Computed values

Compound	Symmetry	System	Functional	Remark	Result	lab value
CuScTe2	I-42d, No. 122	-	DFT-LDA	doubtful	directional harmonic mean hole mass ⟨1/mh*⟩⁻¹ 1.643 m0	-
A15 V3Au	-	-	HSE	-	calculated energy gap 0.00 eV	band gap = 0 eV (A15, a metal, no gap)
AuSbSe	C2/m, No. 12	-	GGA-PBEsol	-	calculated energy gap 0.00 eV	-
Pb3MgS4	P4/mmm, No. 123	+1% (001) biaxial strain	GGA-PBEsol	doubtful: the gap is so narrow that the bands may be inverted	directional harmonic mean hole mass ⟨1/mh*⟩⁻¹ 0.096 m0	-
CuAl2-type AgIn2	-	-	MACE-MPA-0 (machine-learned potential)	-	atomic volume 23.3 Å³ per atom	volume = 22.17 Å³/atom (diffraction)
Hf2Ni3CuGa2	P3m1	-0.75% uniaxial strain along [0001]	r²SCAN	-	⟨ε⊥⟩ 0.182 %	-
BaV3O8	C2/m, No. 12	+2% (001) biaxial strain	r²SCAN	-	unit-cell edge length a 8.913 Å; b 5.632 Å; cell length c 7.409 Å; density ρ 3.737 g/cm³; mean nearest-neighbour (NN) spacing 1.810 Å; shortest bond length from V to its first coordination sphere 1.660 Å	-
ordered Ru2Si0.5Ge0.5	Pmc21, No. 26	-	HSE	-	atomic volume 13.2 Å³ per atom	-